Computed values

With r2SCAN+rVV10, we obtain for PtK2Se2 (Immm) a calculated VBM–CBM gap of 1.20 eV. Calculations on ZnCaF4 (I4_1/a) with DFT (r2SCAN) yield a calculated VBM–CBM gap of 6.05 eV. Experiment gives ZrBaO3 (Pm-3m) a band gap of 4.97 eV (powder, 295 K, diffuse reflectance). Calculations on ZrBaO3 (Imma) with hybrid DFT (HSE06) yield a calculated VBM–CBM gap of 4.70 eV. Calculations on AlRbSi (C2/m) with hybrid DFT (HSE06) yield a calculated VBM–CBM gap of 1.01 eV. With evGW0, we obtain for orthorhombic ZnSiN2 (Pna21) a calculated VBM–CBM gap of 5.47 eV. With hybrid DFT (HSE06), we obtain for NaCa2Ta3O10 (I-4m2) a calculated VBM–CBM gap of 3.66 eV. Calculations on BaCO3 (P213) with DFT-PBE yield a calculated VBM–CBM gap of 4.57 eV. Experimentally, RuSb2 (Pnnm) has a band gap of 0.33 eV (electrical transport). With hybrid DFT (HSE06), we obtain for marcasite-type RuSb2 (Pnnm) a calculated VBM–CBM gap of 0.49 eV. With hybrid DFT (HSE06), we obtain for Ni2In-type CaH2 a calculated VBM–CBM gap of 1.52 eV. With hybrid DFT (HSE06), we obtain for Pd2CuLiCl6 (P-1) a calculated VBM–CBM gap of 1.77 eV. With DFT (r2SCAN), we obtain for In2Li3 (R-3m) a calculated VBM–CBM gap of 0.00 eV. With hybrid DFT (HSE06), we obtain for BiTlSe2 (R-3m) a calculated VBM–CBM gap of 0.65 eV.